Na2V3O7 (space group C2/m, #12)
functional: DFT-r2SCAN
volume: 10.1 Å³ per atom
lab value: Na2V3O7 (P31c): volume 13.60 Å³/atom (diffraction)

YGa3Ge (space group C2/m, #12)
functional: DFT-r2SCAN
volume: 20.6 Å³ per atom

CuGaO (space group C2/m, #12)
functional: DFT-r2SCAN
volume: 11.8 Å³ per atom

Cu3IrO5 (space group P63/mmc)
functional: DFT-r2SCAN
volume: 12.5 Å³ per atom

Sr2SbI (space group R-3m)
functional: DFT-r2SCAN
volume: 40.3 Å³ per atom

Hf3Se (space group Cmcm, #63)
functional: DFT-r2SCAN
volume: 20.0 Å³ per atom

MoNi2ZnP3 (space group P3)
functional: r2SCAN+rVV10
volume: 13.4 Å³ per atom

PdB (space group C2/m, #12)
functional: DFT-r2SCAN
volume: 10.7 Å³ per atom

B20 RuGe (space group P2_13, #198)
functional: DFT-r2SCAN
volume: 14.3 Å³ per atom

YAlAs2 (space group Pmn2_1, #31)
functional: r2SCAN+rVV10
volume: 23.8 Å³ per atom

CaTiP2O6 (space group P-3m1, #164)
functional: r2SCAN+U
volume: 14.6 Å³ per atom

Ge3As2Se3 (space group P2_1, #4)
functional: r2SCAN+rVV10
volume: 24.9 Å³ per atom

BeSc2GaZrN5 (space group P3m1, #156)
functional: DFT-r2SCAN
volume: 11.1 Å³ per atom

NiP2Se7 (space group P-3m1, #164)
functional: r2SCAN+rVV10
volume: 20.0 Å³ per atom

CoZn2In (space group P2_1, #4)
functional: DFT-r2SCAN
volume: 16.2 Å³ per atom

Sr2CoRh3 (space group R-3m)
functional: DFT-r2SCAN
volume: 18.8 Å³ per atom

Mn2FeRu (space group I4/mmm, #139)
functional: DFT-r2SCAN
volume: 13.0 Å³ per atom

ScNi2B (space group Pnma)
functional: DFT-r2SCAN
volume: 11.2 Å³ per atom

WAsO4 (space group Pmm2, #25)
functional: r2SCAN+rVV10
volume: 15.7 Å³ per atom

AgTaSb2Te6 (space group P3, #143)
functional: r2SCAN+rVV10
volume: 29.8 Å³ per atom

Cu2Ni2O5 (space group C2/m)
functional: r2SCAN+U
volume: 9.5 Å³ per atom

RbNaZn2Se3 (space group C2/m, #12), spin polarisation off
functional: DFT-r2SCAN
volume: 27.2 Å³ per atom

Ga4As2O9 (space group P321, #150)
functional: r2SCAN+rVV10
volume: 12.0 Å³ per atom

Ti6CuGa (space group I4/mmm, #139)
functional: DFT-r2SCAN
volume: 16.1 Å³ per atom